Calculated properties

L12 Fe3Pt (Pm-3m) by r2SCAN meta-GGA (remark: has imaginary modes; without LO-TO splitting) -> ω_max(Γ) 276 cm^-1
B₂H₆ (P2₁/c) by r2SCAN+rVV10 (remark: without LO-TO splitting) -> ω_max(Γ) 2689 cm^-1
Sn₂Ni₂NbSc (R3m) by r2SCAN meta-GGA (remark: without LO-TO splitting) -> ω_max(Γ) 262 cm^-1
CaYO₄ (Cm) by r2SCAN meta-GGA (remark: without LO-TO splitting) -> ω_max(Γ) 1198 cm^-1
In2Se5 (I4/m) by r2SCAN+rVV10 (remark: without LO-TO splitting) -> ω_max(Γ) 246 cm^-1
SnCoRh₂ (I4/mmm) by r2SCAN meta-GGA (remark: without LO-TO splitting) -> ω_max(Γ) 210 cm^-1
γ-VLi₃O₄ by r2SCAN meta-GGA (remark: without LO-TO splitting) -> ω_max(Γ) 946 cm^-1 [experimental value: VLi3O4 (Pmn21): highest zone-centre phonon 884 cm⁻¹ (powder, infrared absorption)]
K3AuSe2 (R-3c) by r2SCAN+rVV10 (remark: without LO-TO splitting) -> ω_max(Γ) 239 cm^-1
ZnIn2Te2S2 (P1) by r2SCAN+rVV10 (remark: without LO-TO splitting) -> ω_max(Γ) 305 cm^-1
CrLaAsO (P4/nmm) by r2SCAN meta-GGA (remark: without LO-TO splitting) -> ω_max(Γ) 431 cm^-1
SnTiS₃ (Pnma) by r2SCAN+rVV10 (remark: without LO-TO splitting) -> ω_max(Γ) 371 cm^-1
cubic HfO₂ by r2SCAN meta-GGA (remark: without LO-TO splitting) -> ω_max(Γ) 593 cm^-1 [experimental value: HfO2 (P21/c): highest zone-centre phonon 773 cm⁻¹ (Raman scattering)]
Bi2CoPdO6 (P21/c) by r2SCAN+U (remark: without LO-TO splitting) -> ω_max(Γ) 559 cm^-1
CsO₃ (P2₁/c) by r2SCAN meta-GGA (remark: without LO-TO splitting) -> ω_max(Γ) 1083 cm^-1
VBaF₇ (P2₁/m) by r2SCAN meta-GGA (remark: without LO-TO splitting) -> ω_max(Γ) 659 cm^-1
SnSr₂SbS₅ (Cmc2₁) by r2SCAN+rVV10 (remark: has imaginary modes; without LO-TO splitting) -> ω_max(Γ) 339 cm^-1
Nb₂RbPS₁₀ (Pc) by r2SCAN meta-GGA (remark: without LO-TO splitting) -> ω_max(Γ) 630 cm^-1
TaSmO₄ (P2/c) by r2SCAN meta-GGA (remark: without LO-TO splitting) -> ω_max(Γ) 810 cm^-1
orthorhombic antiperovskite Ca₃GeO (Pnma) by r2SCAN meta-GGA (remark: without LO-TO splitting) -> ω_max(Γ) 429 cm^-1
FeNaCs₂F₆ (Fm-3m) by r2SCAN+U (remark: without LO-TO splitting) -> ω_max(Γ) 486 cm^-1
Hg3CdS4 (I-42m) by r2SCAN+rVV10 (remark: without LO-TO splitting) -> ω_max(Γ) 285 cm^-1
double perovskite RuCoLa₂O₆ by r2SCAN+U (remark: without LO-TO splitting) -> ω_max(Γ) 660 cm^-1
VNiF₆ (P-1) by r2SCAN+U (remark: without LO-TO splitting) -> ω_max(Γ) 648 cm^-1
Dy₂BaO₄ (Pnma) by r2SCAN meta-GGA (remark: without LO-TO splitting) -> ω_max(Γ) 579 cm^-1